Formula, Symmetry, Case, Method, Remark, Result, observed
FeNi10Pt, C2/m, -, r²SCAN+rVV10, -, net magnetization 0.91 μB per atom, -
Mo2N5Nb3, P-6m2, -, DFT-HSE06, -, calculated band gap E_g 0.00 eV, -
Ir4NiSi2, R-3m, -, DFT-PBEsol, -, DOS within ~0.2 eV of E_F 0.585 states/eV per atom, -
AgAlS4Si, I-4, -, r²SCAN+D4, -, atomic volume 21.7 A^3/atom, -
MoTi2Zn3, P4/mmm, -, DFT-r2SCAN, -, product of resistivity and electron mean free path along the c direction 19.15 10⁻¹⁶ Ω m², -
zincblende lead sulphide, -, -, WC, -, maximum zone-centre vibrational frequency of the computational cell 224.2 1/cm, -
AsBr5ClMgRb, P1, -, DFT-HSE06, -, density 3.289 g/cm^3; mean NN distance 2.662 Å; length of lattice vector a 6.811 Å; b-axis length 6.815 Å; lattice constant c 7.718 Å; mean bond length at the Cl site for 2-fold coordination 2.519 Å, -
chromium tetraboride, Immm, -, DFT-HSE06, -, atomic volume 7.2 A^3/atom, "volume = 7.48 Å³/atom (293 K, diffraction)"
AuBa2Cu, P4/mmm, -, rev-vdW-DF2, doubtful: it includes the strain energy of another functional's geometry, heat of formation -0.35 eV atom⁻¹, -
AgCu, I41/amd, -, DFT-PBEsol, -, DOS within ~0.2 eV of E_F 0.282 states/eV per atom; ⟨v_F⟩ 12.08 10⁵ m/s; polycrystalline shear modulus in the Voigt-Reuss-Hill approximation 26.26 GPa; Young's modulus (Voigt–Reuss–Hill average) 74.10 GPa; elastic stiffness constant C11 148.6 GPa; elastic stiffness constant C12 142.9 GPa, -
AlBaPdZn2, Imm2, external pressure of 2 GPa, rev-vdW-DF2, -, DOS within ~0.2 eV of E_F 0.517 states/eV per atom, -
Ba2InSi3, Cm, -, PET-OMat-S (machine-learned potential), without LO-TO splitting, highest optical phonon frequency at Γ 333 1/cm, -
AuSc2Si2Zn, P-6m2, -, DFT-r2SCAN, without LO-TO splitting, highest optical phonon frequency at Γ 360 1/cm, -
Cu2O2Sr, I41/amd, under uniaxial strain of +0.8% in the [110] direction, DFT-HSE06, -, calculated E_g (direct) 3.172 eV, unstrained Cu2O2Sr (I41/amd): band gap = 3.3 eV (298 K)
Cl5Fr2NbSe, I4mm, -, DFT-r2SCAN, -, static dielectric constant κ 6.3, -
Cu2P, Fm-3m, -, PET-OMAD-S (machine-learned potential), -, aggregate compressional wave velocity V_P 5.373 km s⁻¹; isotropic aggregate V_S 2.698 km s⁻¹; θ_D from elastic constants 381.3 K, -
C3Si2Sn3, Fmm2, -, DFT (LDA), -, DOS within ~0.2 eV of E_F 0.559 states/eV per atom, -
ordered AlP0.75As0.25, Amm2, (010) plane strained biaxially by -1.5%, DFT-r2SCAN, -, lowest zone-centre optic mode frequency (negative when imaginary) 91.68 1/cm; directionally averaged lattice thermal conductivity κ_L at 300 K 60.57 W/(m·K); direction-averaged lattice contribution to the thermal conductivity at 300 K with every element isotopically pure 60.57 W/(m·K), -
SiTe2, I-42d, -, GW (G0W0@HSE06), -, calculated band gap E_g 2.14 eV, -
Mg6CdZnSe8, P4/mmm, -, DFT-PBEsol, doubtful, DOS within ~0.4 eV of E_F 0.147 states/eV per atom, -
AsCd2I, I-42d, external pressure of 3 GPa, DFT-HSE06, -, calculated E_g (direct) 1.603 eV, -
Cu3Au-type Pt3Zr, -, -, PET-OMAD-S (machine-learned potential), -, polycrystalline shear modulus in the Voigt-Reuss-Hill approximation 105.9 GPa; Young's modulus (Voigt–Reuss–Hill average) 273.7 GPa; elastic stiffness constant C11 331.8 GPa; elastic stiffness constant C12 162.5 GPa; elastic stiffness constant C44 123.1 GPa; VRH Poisson's ratio 0.292, -
Sc2TiPt3, Immm, -, AM05, -, DOS within ~0.2 eV of E_F 0.556 states/eV per atom, -
CGe4Si, P3m1, "under uniaxial strain of +2.25% in the [1-100] direction, other dimensions fixed", PET-MAD-S 1.6 (machine-learned potential), -, strain energy 4.176 meV atom⁻¹; longitudinal stress in uniaxial tension (+) or compression (−) 3.168 GPa, -